DFT results

Crystal & Space group & System & Functional & Result & experiment \\
\hline
ordered Hf$_{0.5}$Zr$_{0.5}$S$_2$ & - & two-dimensional (2D) nanosheet, uniaxial strain ε$_{yy}$ = +3%, y in-plane and ⊥ shortest lattice vector & PBE & unit-cell edge length a 3.650 Å; lattice constant b 6.540 Å; average distance from each atom to its closest neighbor 2.566 Å; separation of the outermost nuclei along the surface normal 2.854 Å; minimum first-shell distance around Zr 2.573 Å; maximum distance from Zr to its first-shell neighbors 2.607 Å & - \\
SiO$_2$ (silicon(IV) oxide) & Ima2, orthorhombic & +1% isotropic strain within the (001) plane & non-SCC DFTB (tight binding) & cell volume per atom 17.1 A^3/atom & unstrained SiO2 (P3221): volume = 12.56 Å³/atom (298 K, diffraction) \\
lead aluminum sulfide PbAl$_2$S$_4$ & Cccm, orthorhombic & (001)-plane biaxial strain: +2%, cell clamped out of plane & PBEsol & calculated VBM–CBM gap 2.54 eV & - \\
SnSSe & P3m1, trigonal & constrained to the GeSSe lattice & optB88-vdW & compression modulus 69 GPa & - \\
SnPbSeTe & R3m, rhombohedral & -2.4% isotropic strain within the (0001) plane & LDA & lowest q = 0 optical phonon frequency ν$_{opt}$ (minus sign if imaginary) 54.01 cm-1 & - \\
ordered Hf$_{0.8}$Zr$_{0.2}$C & R$\bar{3}$m, rhombohedral & +1% isotropic strain within the (0001) plane & PBE & unit-cell edge length a 3.328 Å; c lattice constant 40.14 Å; mass per unit volume 11.20 g/cm³; average distance from each atom to its closest neighbor 2.338 Å; minimum first-shell distance around C 2.335 Å; maximum distance from C to its first-shell neighbors 2.358 Å & - \\
BiNbO4 & P-1 & - & MACE-MPA-0+D3(BJ) (machine-learned potential) & formation energy -2.28 eV per atom & - \\
ZrN & Fm-3m & on the lattice of InN & PET-OMat-S (machine-learned potential) & polycrystalline shear modulus in the Voigt-Reuss-Hill approximation 105.6 GPa; Young's modulus (Voigt–Reuss–Hill average) 262.9 GPa; elastic stiffness coefficient c$_{11}$ 330.6 GPa; elastic stiffness coefficient c$_{12}$ 92.33 GPa; elastic stiffness coefficient c$_{44}$ 97.43 GPa; VRH Poisson's ratio 0.245 & unstrained ZrN (Fm-3m): Poisson's ratio = 0.22 (sound velocity); unstrained ZrN (fcc, Fm-3m): Young's modulus = 510 GPa; unstrained ZrN (rock salt, Fm-3m): shear modulus = 153 GPa (average shear modulus), C11 = 471 GPa, C12 = 88 GPa, C44 = 138 GPa \\
WSe2 & - & sheet, on the lattice of WS2 & HSE06@PBE & electron affinity χ 3.23 eV & - \\
KLuS$_2$ (potassium lutetium sulfide) & R$\bar{3}$m, rhombohedral & - & PBE & lowest q = 0 optical phonon frequency ν$_{opt}$ (minus sign if imaginary) 93.90 cm-1; average electronic part of the relative permittivity 4.875; long-wavelength refractive index n$_∞$ averaged over polarisation directions 2.208; refractive index difference n$_e$ − n$_o$ -0.293 & - \\
Ga₄TeSeS₂ & - & nanosheet, biaxial in-plane strain ε = +1% & r2SCAN & m$_e$* 0.21 m_e & - \\
ordered WSe$_{1.5}$Te$_{0.5}$ & P3m1, trigonal & P3m1 site ordering, fraction of unlike pairs = 24% & PBE+D3(BJ) & total energy minus that of the P3m1 configuration in which 6% of pairs are unlike 0.001 meV per atom & - \\